compound, symmetry, measured, theory, remark, E_f [eV per atom]
trigonal SnGaO3, "P-31m, trigonal", -, DFT-HSE06, doubtful: it includes the strain energy of another functional's geometry, -1.6
ZrMo2N3, P-6m2, -, DFT-r2SCAN, -, -0.7
Al6N2P3As, P3m1, -, DFT-HSE06, -, -0.6
tetragonal NbTaTi2N4, "I4/mmm, tetragonal", -, DFT-HSE06, -, -1.4
rhombohedral Sc2MgSe4, "R-3m, rhombohedral", -, rVV10, -, -1.3
tetragonal Au3Pd, "I4/mmm, tetragonal", "Au3Pd (alloy, Fm-3m): formation enthalpy -32 kJ/mol, or -0.082 eV/atom (298 K, direct reaction calorimetry)", SCAN, -, -0.1
triclinic CdZnSi2P3As, "P1, triclinic", -, DFT (LDA), -, -0.2
tetragonal ZnPdSr2N, "P4/mmm, tetragonal", -, DFT-HSE06, -, -0.4